DFT results

SevenNet-0 (machine-learned potential) gives Au1 Fe1 Te2 [Cm, monoclinic] (remark: doubtful) a bulk modulus of 42 GPa.

rev-vdW-DF2 gives orthorhombic SnSe [Pnma, orthorhombic] (under uniaxial strain of +1.5% in the [100] direction) (remark: doubtful: the k-points may have missed a band edge, or a crossing of bands) a mean electron mass of 0.20 m_e.

PBE+D3(BJ) predicts that Re1 S1 Te1 [P$\bar{6}$m2, hexagonal] has an elastic constant C33 of 68.93 GPa, an elastic constant C44 of 26.06 GPa and a Poisson's ratio (Hill average) of 0.313.

DFT-LDA predicts that Cd4 S1 Se2 Te1 [Pm, monoclinic] (biaxial ε$_∥$ = -2%, (001) plane) has an energy relative to the unstrained cell of 5.208 meV/atom and a mean in-plane stress, positive in tension of -1.478 GPa.

r2SCAN meta-GGA predicts that Li2 Rb1 Sb1 [Fm$\bar{3}$m, cubic] has a volume of 25.5 Å³/atom.

DFT (PBE) gives Fe4 Pd1 Ru1 [Cmme, orthorhombic] (biaxial ε$_∥$ = -1.2%, (001) plane) a lattice constant a of 2.876 Å, a lattice constant b of 4.242 Å, a lattice constant c of 25.16 Å, a density of 9.324 g/cm³, a mean distance to the nearest neighbour of 2.476 Å and a shortest distance from Pd to its first shell of neighbours of 2.563 Å.

DFT (PBE) gives CdZnO2 [R3m] (+3% biaxial strain in the (10-10) plane, other dimensions held) (remark: without LO-TO splitting) a top optical phonon of 465 cm-1.

r2SCAN meta-GGA predicts that LiPd2Sn [Fm-3m] has a density of states within about 0.2 eV of the Fermi level of 0.378 states/eV per atom and a mean Fermi velocity of 9.233 10⁵ m/s.

DFT (PBEsol) predicts that Co4 Si4 V1 Zr1 [C2/m, monoclinic] has a volume of 12.7 Å³/atom.

DFT (PBE) predicts that La2Si2O7 [Fd-3m] has a mean electron mass of 0.34 m_e.

HSE06@PBE gives cubic CdF$_2$ (-4.5% axial strain along [110] at fixed cross-section) a calculated band gap of 5.25 eV. Experimentally, unstrained CdF2 (Fm-3m) has a band gap of 7.8 eV (an indirect gap, at an unstated temperature).

SevenNet-l3i5 (machine-learned potential) gives Fe1 Mn1 Sc2 Si2 [P$\bar{4}$m2, tetragonal] a lowest optical phonon at the zone centre (negative if imaginary) of 110.5 cm⁻¹.

PET-MAD-S 1.6 (machine-learned potential) gives TiPtSi [Pnma] (-3% biaxial strain in the (001) plane) a volume of 14.3 Å³/atom.

PET-MAD-S 1.6 (machine-learned potential) gives Al1 Ga2 N3 [P3m1, trigonal] a bulk modulus of 195 GPa.

r2SCAN meta-GGA gives Ti3Nb3C4 [P-3m1] (at 2.5 GPa) a volume of 12.7 Å³/atom.

DFT (PBEsol) gives double perovskite Ba$_2$CaOsO$_6$ ((111) biaxial strain, ε$_∥$ = +1%, ε$_⊥$ = 0) (remark: not the ground state) a net moment of 0.18 μB/atom.